Computed values

According to vdW-DF2, terbium manganite [Pnma] (remark: 4f moments left out) has a spin moment of Mn of 3.06 μB. As measured, TbMnO3 (Pnma) has an ordered moment of 3.95 μB (for Mn, the largest moment in an elliptical cycloid, at 12 K, by neutron diffraction, on a powder).
At the PBEsol with its own U and V level, barium manganese arsenide [I4/mmm] (r2SCAN-optimized structure) shows a spin moment of Mn of 4.27 μB. In the lab, BaMn2As2 (I4/mmm) shows an ordered moment of 3.9 μB (ThCr2Si2 type, for Mn).
At the BEEF-vdW level, pyrite-type MnSe2 [Pa-3] shows a spin moment of Mn of 4.24 μB. When it is measured, the ordered moment is 5 μB (pyrite, for Mn).
At the revTPSS level, Cu2MnAl Heusler alloy [Fm-3m] shows a spin moment of Mn of 3.37 μB. Measurements on Cu2MnAl (Fm-3m) find an ordered moment of 3.7 μB (for Mn, 77 K, neutron diffraction).
At the r²SCAN level, Fe2MnSi [Fm-3m] shows a spin moment of Mn of 2.75 μB. Experiment gives it an ordered moment of 2.3 μB (L2_1 full Heusler, for Mn, neutron diffraction).
According to AM05, spinel MnFe2O4 [Fd-3m] has a spin moment of Mn of 2.83 μB and a spin moment of Fe of 3.51 μB. As measured, it has an ordered moment of 4.6 μB (spinel, powder, for Mn, 4.2 K, mean over tetrahedral A site, about 81% Mn, rest Fe, neutron diffraction) and an ordered moment of 3.78 μB (spinel, for Fe, 300 K, octahedral B-site average, about 90% Fe, rest Mn, neutron diffraction).
At the HSE level, blythite (Mn5Si3O12) shows a spin moment of Mn of 4.39 μB.
At the r2SCAN+D3 level, manganese(II) sulfate [Cmcm] (remark: D3 may have made this false) shows a spin moment of Mn of 4.19 μB. In experiments on it, the ordered moment is 4.8 μB (orthorhombic, for Mn, 4.2 K).
At the r²SCAN level, B1 manganese monoxide shows a spin moment of Mn of 4.18 μB. Measurements on MnO (Fm-3m) find an ordered moment of 4.58 μB (for Mn).
According to vdW-DF-cx, bismuth manganite [C2/c] has a spin moment of Mn of 3.39 μB. Measurements on BiMnO3 (monoclinic perovskite, C2) find an ordered moment of 3.2 μB (for Mn, 20 K, neutron powder diffraction).
According to optB86b-vdW, manganese phosphorus trisulfide [C2/m] has a spin moment of Mn of 4.14 μB. In experiments on it, the ordered moment is 4.43 μB (for Mn, by neutron diffraction).
At the vdW-DF3-opt2 level, manganese iodide [P-3m1] shows a spin moment of Mn of 4.37 μB. When MnI2 (P-3m1) is measured, the ordered moment is 4.6 μB (CdI2 type, for Mn, helimagnetic phase).
According to AM05, MnIrSn [F-43m] has a spin moment of Mn of 3.36 μB.
According to r2SCAN+D3, hexagonal Mn3Ge [P63/mmc] has a spin moment of Mn of 3.59 μB. In the lab, it shows an ordered moment of 2.4 μB (D0_19, for Mn, 77 K, composition Mn3.4Ge).
At the vdW-DF-cx level, CaMn2O4 [Pbcm] shows a spin moment of Mn of 3.01 μB. In the lab, it shows an ordered moment of 3.6 μB (orthorhombic, for Mn, 4.2 K).
According to PBE0, manganese metagermanate [Pbca] has a spin moment of Mn of 4.22 μB. In experiments on MnGeO3 (Pbca), the ordered moment is 4.04 μB (orthopyroxene (enstatite type), for Mn, 4.2 K, second Mn sublattice, neutron diffraction).
According to rVV10, hexagonal Mn5Si3 has a spin moment of Mn of 2.34 μB. In the lab, it shows an ordered moment of 2.3 μB (for Mn, the largest of the sites' moments).
At the BLYP level, 2-MnP4 [P-1] shows a spin moment of Mn of 0.00 μB.
According to LAK, α-manganese sesquioxide [Pbca] has a spin moment of Mn of 3.38 μB. Experiment gives it an ordered moment of 3.1 μB (for Mn, 2 K, neutron powder diffraction).
At the vdW-DF2 level, MnGa4 [Im-3m] shows a spin moment of Mn of 1.39 μB. Experimentally, it has an ordered moment of 0.8 μB (for Mn, at 1.5 K, by neutron powder diffraction, on a polycrystal).
According to vdW-DF2, rutile manganese difluoride [P4_2/mnm] has a spin moment of Mn of 4.18 μB. When MnF2 (P42/mnm) is measured, the ordered moment is 5 μB (rutile, for Mn).
According to HSE, Be3Mn4Si3O12S [P-43n] has a spin moment of Mn of 4.11 μB.
According to revPBE+D3, iseite (Mn2Mo3O8) (remark: D3 may have made this false) has a spin moment of Mn of 3.89 μB and a spin moment of Mo of 0.01 μB. Experimentally, it has an ordered moment of 4.2 μB (for Mn, 2 K, neutron powder diffraction).
According to OFR2, L21 Mn2VAl has a spin moment of Mn of 1.49 μB and a spin moment of V of 0.88 μB. In the lab, it shows an ordered moment of 1.5 μB (L21, for Mn, 298 K, neutron powder diffraction) and an ordered moment of 0.9 μB (for V, by neutron diffraction).